Computed values

* NbSiC2 (P63mc), (11-20) surface, 6.4 Å film: r2SCAN meta-GGA electron affinity (EA) 3.55 eV
* AsSbSTe2 (C2/m), (010) surface, 6.1 Å film: DFT (PBE) electron affinity (EA) 4.62 eV
* In₂PAs (112̄0) (R3m), d_slab = 10.6 Å: r2SCAN+D4 electron affinity (EA) 4.03 eV
* GaS, sheet: HSE06@PBE electron affinity (EA) 3.52 eV
* HfZrO4 (P21/m), (010) surface, 5.4 Å film: DFT (PBE) electron affinity (EA) 2.84 eV
* Pb2SSe (P2/m), (110) surface, 7.4 Å film: DFT-LDA electron affinity (EA) 4.36 eV
* Al₂GaAs₃ (100) (I4̄m2), d_slab = 8.0 Å: HSE06 hybrid DFT electron affinity (EA) 3.93 eV
* GeSiO₄ (100) (P4̄2₁m), d_slab = 4.3 Å: vdW-DF-C09 electron affinity (EA) 5.60 eV
* CuCl, (110) surface slab, film thickness ~9 Å: HSE06 hybrid DFT electron affinity (EA) 3.67 eV
* InScO₃ (100) (C2/m), d_slab = 5.7 Å: DFT (PBEsol) electron affinity (EA) 4.20 eV
* ZnCdSe2 (R3m), (11-20) surface, 6.2 Å film: DFT (PBEsol) electron affinity (EA) 4.01 eV
* Sb₂Te₃ (R3̄m), nanosheet, 2 monolayers: PBE+D3(BJ) electron affinity (EA) 4.24 eV
* lime (CaO), (001)-oriented surface, d_slab = 4.8 Å: DFT (PBE) electron affinity (EA) 1.34 eV [experimental value: CaO (Fm-3m): electron affinity 0.8 eV (approximate)]
* BPS4 (I-4), (100) surface, 13.2 Å film: r2SCAN meta-GGA electron affinity (EA) 3.37 eV
* ZnF₂, (001) surface slab, thickness ~8 Å, Mg replacing the outermost Zn atoms: DFT-LDA electron affinity (EA) 3.42 eV
* NbVO₄ (110) (I4₁md), d_slab = 4.7 Å: DFT (PBEsol) electron affinity (EA) 5.01 eV
* BiSeI (010) (Pnma), d_slab = 8.4 Å: HSEsol electron affinity (EA) 3.78 eV [experimental value: BiSeI (Pnma): electron affinity 4.1 eV (film, UPS ionisation energy minus the measured optical gap)]
* InGaSSe (R3m), sheet, 1 layer: PBEsol+D3(BJ) (remark: doubtful) electron affinity (EA) 4.27 eV
* alpha-quartz GeO₂ (0001), d_slab = 5.7 Å: PBE0@PBE electron affinity (EA) 5.29 eV
* Sb₂SSeTe (R3m), nanosheet, 2 monolayers: HSE06@PBE (remark: doubtful) electron affinity (EA) 3.84 eV
* CdSe, (110) surface slab, thickness ~9 Å, S replacing the outermost Se atoms: r2SCAN+D3(BJ) electron affinity (EA) 4.29 eV
* ZrO₂ (100) (Pca2₁), d_slab = 5.3 Å: HSE06@PBE electron affinity (EA) 2.90 eV [experimental value: ZrO2 (phase not stated): electron affinity 2.4 eV]
* wurtzite AlSb (112̄0), d_slab = 10.9 Å: MS2 electron affinity (EA) 3.87 eV [experimental value: AlSb (zincblende, F-43m): electron affinity 3.65 eV]
* alpha-SnSe (Pnma), sheet, 2 layers: optB86b-vdW electron affinity (EA) 3.69 eV [experimental value: SnSe (orthorhombic (GeS-type, Pnma)): electron affinity 4.03 eV ((100) face, photoemission plus optical absorption)]
* MgScGaO₄ (112̄0) (R3m), d_slab = 4.9 Å: DFT (PBE) electron affinity (EA) 2.22 eV
* In₂GaAs₃ (100) (I4̄m2), d_slab = 6.3 Å: HSE03 electron affinity (EA) 4.49 eV
* Sc₂Ge₂S₅ (P3̄m1), nanosheet, 1 monolayer: rev-vdW-DF2 electron affinity (EA) 5.19 eV
* Li2NbBiO6 (R-3), (11-20) surface, 5.3 Å film: PBE0@PBE electron affinity (EA) 5.18 eV
* 1T-PtSe₂, nanosheet, 3 monolayers: MS2 electron affinity (EA) 4.74 eV
* MgGeN₂ (112̄0) (R3m), d_slab = 4.8 Å: r2SCAN+D3(BJ) electron affinity (EA) 4.32 eV
* GeS (R3m), (11-20) surface, 5.6 Å film: HSE06@PBE electron affinity (EA) 3.85 eV [experimental value: GeS (Pnma): electron affinity 4.11 eV (photoemission ionisation energy minus band gap)]
* PbSb₂O₆ (112̄0) (P3̄1m), d_slab = 10.8 Å: r2SCAN meta-GGA electron affinity (EA) 4.82 eV